{"compound": "α′-NaV2O5", "experiment": "optical gap = 0.9 eV (single crystal, 300 K, ellipsometry)", "method": "DFT (r2SCAN)", "computed lowest direct bandgap [eV]": 0.88}
{"compound": "Mg2ZnTe3", "space_group": "Pnnm", "method": "r2SCAN+rVV10", "bulk modulus B_0 [GPa]": 40}
{"compound": "RbCuS2", "space_group": "Cmcm, orthorhombic", "method": "DFT (r2SCAN)", "formation energy [eV per atom]": -0.68}
{"compound": "NaCu6Rh9O18", "space_group": "P31m, trigonal", "system": "compare: mixture", "method": "RPBE against the same mixture relaxed again", "RPBE energy relative to the mixture of competing phases [meV/atom]": -2}